Simulation summary

[HSE06@PBE] aluminium arsenide (AlAs), (10-10)-oriented film, ~14 Å thick, outermost As replaced by N: conduction band minimum below the vacuum level = 3.44 eV
[MS2] SnSiGe2O8 (P2, monoclinic) (remark: doubtful: it includes the strain energy of another functional's geometry): excess enthalpy over a mechanical mixture of P2 SnGe3O8 and P2 SnSi3O8 = -8.825 meV atom⁻¹
[DFT-PBEsol] rhombohedral gallium(III) fluoride(10-10) slab, film thickness 7.2 Å: mean NN distance = 1.845 angstrom, z_max − z_min of the slab's atomic positions = 8.351 angstrom, shortest interatomic distance = 1.764 angstrom
[DFT-PBE] dipalladium silicide (Pd2Si) (P-62m, hexagonal): electronic DOS in a window of about ±0.2 eV centered on the Fermi energy = 0.237 states/eV per atom
[MACE-MPA-0 (machine-learned potential)] VWSi4(100) slab (C2/m, monoclinic), film thickness 3.9 Å: specific surface energy = 2.11 J m-2
[DFT-PBE] Ta2CP (P4/mmm, tetragonal): electronic DOS in a window of about ±0.4 eV centered on the Fermi energy = 0.446 states/eV per atom
[DFT-PBEsol] GaAlO3 (R-3, rhombohedral): theoretical widest band gap in the vicinity of the Fermi level = 3.693 eV, theoretical electronic gap between occupied and empty levels = 3.693 eV; vs lab value: GaAlO3 (alloy, R-3c): band gap = 6.45 eV (film, XPS energy-loss onset)
[DFT-PBEsol] OsCoSb4 (P2/m, monoclinic): theoretical VBM–CBM gap = 0.00 eV
[DFT-PBE] BaGa2As2(010) slab (P2_1/c, monoclinic), film thickness 5.1 Å: IP = 3.41 eV
[vdW-DF-cx] SnSi4CGe4 (Cm), neutral Si-on-Ge antisite (site 2 of 4), 30-atom cell, from the pure elements (remark: doubtful: it includes the strain energy of another functional's geometry): energy of formation = 0.02 eV
[DFT-r2SCAN] RbCd4As3 (R-3m, rhombohedral), Si-on-As substitution (8-fold site), 1 out of 12 (remark: doubtful: it includes the strain energy of another functional's geometry): ΔE_sub = 1.41 eV
[rSCAN] SrAu2O4 (I4_1/a, tetragonal), neutral Au interstitial, 28-site supercell: total spin moment ms of the cell = 1 Bohr magnetons, highest spin moment of any atom = 0.163 Bohr magnetons
[DFT-PBE] fcc gold, neutral Au interstitial, 27-site supercell (remark: doubtful: the k-mesh, or the interpolation on it, may be too coarse): electronic DOS in a window of about ±0.4 eV centered on the Fermi energy = 0.302 states/eV per atom
[PBE+D3(BJ)] ZrMoS4 (Cm, monoclinic), isolated sheet, 1 layer thick: work function = 6.11 eV
[DFT-PBEsol] titanium(IV) oxide-B(100) slab, film thickness 11.7 Å: IP = 7.55 eV; vs lab value: TiO2 (phase not stated): ionisation energy = 7.3 eV
[DFT-PBE] scheelite hafnium germanate, neutral vacancy on the Ge sublattice, 24-site supercell: total spin moment ms of the cell = 4 Bohr magnetons, highest spin moment of any atom = 0.594 Bohr magnetons
[GFN1-xTB (tight binding)] Si2CGe (Pmn2_1, orthorhombic), B-on-C substitution, with 25% boron: electronic DOS in a window of about ±0.4 eV centered on the Fermi energy = 0.149 states/eV per atom
[DFT-PBE] Nb2Mn(0001) slab (P-3m1, trigonal), film thickness 14.2 Å (remark: doubtful): work function = 3.49 eV
[DFT-r2SCAN] HfSSe (Cm, monoclinic), isolated sheet, 2-layer: conduction band minimum below the vacuum level = 5.05 eV
[DFT-PBEsol] HfNbCN(11-20) slab (P-6m2, hexagonal), film thickness 3.7 Å: work function = 2.94 eV
[HSE06@PBE] Bi4Sb2Te9, isolated sheet: conduction band minimum below the vacuum level = 4.24 eV
[DFT-r2SCAN] SrAl4(100) slab (I4/mmm, tetragonal), film thickness 13.2 Å: work function = 3.65 eV; vs lab value: SrAl4 (body-centred tetragonal, I4/mmm): work function = 3.05 eV (film, (001) face, UPS secondary electron cutoff)
[DFT-PBEsol] CuAl2-type CrSb2 (I4/mcm), (101) surface, 10.6 Å film: magnetization M = 0.67 μB per atom
[revPBE] PNbS4(100) slab (I-4, tetragonal), film thickness 14.1 Å (remark: doubtful: the cells may differ in a second way, such as a distortion that only some of them made, so their differences needn't come from the stated change): theoretical VBM–CBM gap = 0.00 eV